Computed values

In experiments on unstrained PbO2 (plattnerite (tetragonal), P42/mnm), the density is 9.4 g/cm³. r²SCAN predicts that pyrite-type PbO2 (space group Pa-3) (+3% uniaxial strain along [111]) has a lattice constant a of 5.403 angstrom, a calculated density of 10.08 g/cm³, a mean NN distance of 2.190 angstrom, a shortest Pb–neighbor distance in the first coordination shell of 2.178 angstrom, a maximum first-shell bond length around lead of 2.246 angstrom and a mean transverse normal strain of -0.814 %. Measurements on unstrained Ga8RuU2 (P4/mmm) find a = 4.293, c = 11.059 Å (diffraction). GGA-PBEsol gives Ga₈RuU₂ (space group P4/mmm, no. 123) (under uniaxial strain of +0.8% in the [001] direction) (remark: not the ground state) a lattice constant a of 4.234 angstrom, a lattice constant c of 10.95 angstrom, a calculated density of 9.596 g/cm³, a mean NN distance of 2.750 angstrom, a shortest U–neighbor distance in the first coordination shell of 2.931 angstrom and a maximum first-shell bond length around uranium of 3.383 angstrom. HSE06 gives AgLiC₂ (space group P6̄m2, no. 187) ((0001)-plane biaxial strain: -3%) a lattice constant a of 3.715 angstrom, a lattice constant c of 5.333 angstrom, a calculated density of 3.618 g/cm³, a mean NN distance of 1.688 angstrom, a shortest Ag–neighbor distance in the first coordination shell of 2.049 angstrom and a maximum first-shell bond length around silver of 2.049 angstrom. When CBr2Se4 (Pna21) is measured, a = 21.169, b = 4.176, c = 8.496 Å (diffraction, on the paper's own axes). HSE06+D3 gives CBr₂Se₄ (space group Pna2₁, no. 33) (under uniaxial strain of -0.75% in the [010] direction) a lattice constant a of 21.34 angstrom, a lattice parameter b of 4.408 angstrom, a lattice constant c of 8.568 angstrom, a calculated density of 4.020 g/cm³, a mean NN distance of 2.114 angstrom and a shortest C–neighbor distance in the first coordination shell of 1.828 angstrom. Experimentally, Si (Ia-3) has a = 6.636 Å (Si-III (BC8), metastable, recovered to ambient pressure) and a density of 2.559 g/cm³ (Si-III (gamma), cubic, metastable, after pressure release). r²SCAN predicts that Si (space group Ia3̄, no. 206) has a lattice constant a of 6.648 angstrom, a calculated density of 2.540 g/cm³, a mean NN distance of 2.319 angstrom, a shortest Si–neighbor distance in the first coordination shell of 2.319 angstrom and a maximum first-shell bond length around silicon of 2.394 angstrom. GGA-PBEsol predicts that Ag₆Au₂Mn (space group P1̄, no. 2) has a lattice constant a of 3.997 angstrom, a lattice parameter b of 6.346 angstrom, a lattice constant c of 6.484 angstrom, a calculated density of 12.28 g/cm³, a mean NN distance of 2.809 angstrom and a shortest Au–neighbor distance in the first coordination shell of 2.783 angstrom. r²SCAN predicts that NiHfSi₃ (space group P2/m, no. 10) ((100)-plane biaxial strain: +1.6%) has a lattice constant a of 3.839 angstrom, a lattice parameter b of 3.827 angstrom, a lattice constant c of 10.41 angstrom, a calculated density of 7.114 g/cm³, a mean NN distance of 2.329 angstrom and a shortest Ni–neighbor distance in the first coordination shell of 2.167 angstrom. r²SCAN gives Ni8PdAuSn2 (space group P-1) (at 2.5 GPa) a lattice constant a of 4.496 angstrom, a lattice parameter b of 5.959 angstrom, a lattice constant c of 6.488 angstrom, a calculated density of 10.99 g/cm³, a mean NN distance of 2.552 angstrom and a shortest Au–neighbor distance in the first coordination shell of 2.579 angstrom. As measured, C7H4Cl2O (P21) has a = 3.809, b = 14.889, c = 6.201 Å (single crystal, 120 K, single-crystal X-ray diffraction, on the paper's own axes). HSE06+D3 predicts that C₇H₄Cl₂O (space group P2₁, no. 4) has a lattice constant a of 3.887 angstrom, a lattice parameter b of 14.92 angstrom, a lattice constant c of 6.194 angstrom, a calculated density of 1.618 g/cm³, a mean NN distance of 1.250 angstrom and a conventional unit cell angle β of 90.53 deg. r2SCAN+rVV10 predicts that AlB₃N₃As (space group P6̄m2, no. 187) has a lattice constant a of 3.153 angstrom, a lattice constant c of 13.59 angstrom, a calculated density of 2.503 g/cm³ and a mean NN distance of 1.820 angstrom. r²SCAN gives CoV₃Hf₂ (space group R3̄m, no. 166) (at 15 gigapascals) a lattice constant a of 4.955 angstrom, a lattice constant c of 12.11 angstrom, a calculated density of 11.00 g/cm³, a mean NN distance of 2.613 angstrom, a shortest Hf–neighbor distance in the first coordination shell of 2.891 angstrom and a maximum first-shell bond length around hafnium of 3.051 angstrom. HSE06 predicts that Ca2AlCrF10 (space group P-1) has a lattice constant a of 5.463 angstrom, a lattice parameter b of 5.493 angstrom, a lattice constant c of 7.466 angstrom, a calculated density of 3.002 g/cm³, a mean NN distance of 1.895 angstrom and a shortest Al–neighbor distance in the first coordination shell of 1.762 angstrom. r²SCAN predicts that Ga₂Rh₂ZrHfMg₂ (space group P4̄m2, no. 115) has a lattice constant a of 4.551 angstrom, a lattice constant c of 6.581 angstrom, a calculated density of 8.085 g/cm³ and a mean NN distance of 2.794 angstrom. rev-vdW-DF2 predicts that MoSnS₄ (space group Pmma, no. 51) has a lattice constant a of 10.74 angstrom, a lattice parameter b of 3.400 angstrom, a lattice constant c of 6.567 angstrom, a calculated density of 4.747 g/cm³, a mean NN distance of 2.444 angstrom and a shortest S–neighbor distance in the first coordination shell of 2.362 angstrom. r²SCAN predicts that Bi₃Cu₃Te₅Se (space group Cm, no. 8) (remark: doubtful: two programs disagree under PBEsol) has a lattice constant a of 7.535 angstrom and a lattice parameter b of 12.55 angstrom. r²SCAN predicts that NiCoSi₄ (space group Pmmn, no. 59) ((100)-plane biaxial strain: -1.5%) has a lattice constant a of 3.808 angstrom, a lattice parameter b of 5.263 angstrom, a lattice constant c of 7.423 angstrom, a calculated density of 5.134 g/cm³, a mean NN distance of 2.267 angstrom and a shortest Co–neighbor distance in the first coordination shell of 2.251 angstrom. r²SCAN gives Ga₄BP₄Sb (space group R3m, no. 160) a lattice constant a of 3.832 angstrom, a lattice constant c of 47.41 angstrom, a calculated density of 4.425 g/cm³ and a mean NN distance of 2.325 angstrom. HSE06 predicts that Mg₅SrP₄ (space group P3̄m1, no. 164) has a lattice constant a of 4.215 angstrom, a lattice constant c of 13.75 angstrom, a calculated density of 2.614 g/cm³, a mean NN distance of 2.640 angstrom, a shortest P–neighbor distance in the first coordination shell of 2.551 angstrom and a maximum first-shell bond length around phosphorus of 2.864 angstrom. GGA-PBEsol gives GaFePdHf (space group I4̄m2, no. 119) a lattice constant a of 4.351 angstrom, a lattice constant c of 6.215 angstrom, a calculated density of 11.59 g/cm³, a mean NN distance of 2.673 angstrom, a shortest Ga–neighbor distance in the first coordination shell of 2.673 angstrom and a maximum first-shell bond length around gallium of 2.673 angstrom. r2SCAN+rVV10 gives C3H6MoN2O6 (space group P21/m) a lattice constant a of 7.343 angstrom, a lattice parameter b of 6.635 angstrom, a lattice constant c of 8.361 angstrom, a calculated density of 2.337 g/cm³, a mean NN distance of 1.219 angstrom and a conventional unit cell angle β of 113.9 deg. r²SCAN gives Ni₃Pt₂CoSi₆ (space group P4mm, no. 99) (under uniaxial strain of -0.5% in the [110] direction) a lattice constant a of 3.239 angstrom, a lattice constant c of 14.25 angstrom, a calculated density of 8.812 g/cm³, a mean NN distance of 2.320 angstrom, a shortest Co–neighbor distance in the first coordination shell of 2.222 angstrom and a maximum first-shell bond length around cobalt of 2.452 angstrom. HSE06+D3 predicts that POCl₃ (space group Pmn2₁, no. 31) (at 4.5 gigapascals) has a lattice constant a of 8.861 angstrom, a lattice parameter b of 5.548 angstrom, a lattice constant c of 4.403 angstrom, a calculated density of 2.352 g/cm³, a mean NN distance of 1.757 angstrom and a shortest P–neighbor distance in the first coordination shell of 1.451 angstrom. GGA-PBEsol gives Ga₄Co₄Fe₄NbTa₃ (space group P4̄3m, no. 215) ((111)-plane biaxial strain: -3%) a lattice constant a of 5.797 angstrom, a calculated density of 11.73 g/cm³, a mean NN distance of 2.473 angstrom, a shortest Ga–neighbor distance in the first coordination shell of 2.469 angstrom, a maximum first-shell bond length around gallium of 2.630 angstrom and an out-of-plane strain ε⊥ for the (111) orientation of 2.678 %. Experiment gives unstrained Li3N (P6/mmm) a density of 1.27 g/cm³. Experiment gives unstrained Li3N (α, P6/mmm) a = 3.648, c = 3.875 Å. GGA-PBEsol predicts that α-Li₃N ((0001)-plane biaxial strain: +2.4%) has a lattice constant a of 3.696 angstrom, a lattice constant c of 3.840 angstrom, a calculated density of 1.273 g/cm³, a mean NN distance of 2.027 angstrom, a shortest N–neighbor distance in the first coordination shell of 1.920 angstrom and a maximum first-shell bond length around nitrogen of 2.134 angstrom. r²SCAN gives La4BiS7 (space group P-4m2) (at 4 GPa) a lattice constant a of 4.052 angstrom, a lattice constant c of 16.85 angstrom, a calculated density of 5.936 g/cm³, a mean NN distance of 2.875 angstrom, a shortest Bi–neighbor distance in the first coordination shell of 2.865 angstrom and a maximum first-shell bond length around bismuth of 2.865 angstrom. HSE06+D3 gives C₆H₁₀O₆ (space group C2, no. 5) (at 4 gigapascals) a lattice constant a of 14.48 angstrom, a lattice parameter b of 3.926 angstrom, a lattice constant c of 6.577 angstrom, a calculated density of 1.778 g/cm³, a mean NN distance of 1.131 angstrom and a shortest H–neighbor distance in the first coordination shell of 1.023 angstrom. As measured, KBr (Fm-3m) has a = 6.59 Å (rock salt, single crystal, X-ray diffraction) and a density of 2.7 g/cm³ (298 K). GGA-PBEsol predicts that NaCl-type KBr has a lattice constant a of 6.556 angstrom, a calculated density of 2.805 g/cm³, a mean NN distance of 3.278 angstrom, a shortest Br–neighbor distance in the first coordination shell of 3.278 angstrom and a maximum first-shell bond length around bromine of 3.278 angstrom. GGA-PBEsol gives Fe3Co4Ni5 (space group Pmm2) a lattice constant a of 3.485 angstrom, a lattice parameter b of 3.485 angstrom, a lattice constant c of 10.44 angstrom, a calculated density of 9.130 g/cm³, a mean NN distance of 2.451 angstrom and a shortest Fe–neighbor distance in the first coordination shell of 2.443 angstrom. HSE06+D3 gives CaAu2GeS2Se2 (space group C2) (-2.4% biaxial strain in the (100) plane) a lattice constant a of 10.99 angstrom, a lattice parameter b of 6.914 angstrom, a lattice constant c of 6.288 angstrom, a calculated density of 6.117 g/cm³, a mean NN distance of 2.366 angstrom and a shortest Au–neighbor distance in the first coordination shell of 2.308 angstrom. GGA-PBEsol gives Cs2KIrO6 (space group Fm-3m) a lattice constant a of 8.934 angstrom, a calculated density of 5.525 g/cm³ and a mean NN distance of 2.195 angstrom. r²SCAN predicts that NiIr₈ (space group I4/mmm, no. 139) has a lattice constant a of 8.106 angstrom, a lattice constant c of 3.825 angstrom, a calculated density of 21.10 g/cm³, a mean NN distance of 2.698 angstrom, a shortest Ni–neighbor distance in the first coordination shell of 2.698 angstrom and a maximum first-shell bond length around nickel of 2.706 angstrom. As measured, TmCsS2 (P63/mmc) has a = 4.02 Å. GGA-PBEsol predicts that TmCsS₂ (space group P6₃/mmc, no. 194) has a lattice constant a of 4.020 angstrom, a lattice constant c of 15.70 angstrom, a calculated density of 5.533 g/cm³ and a mean NN distance of 2.893 angstrom.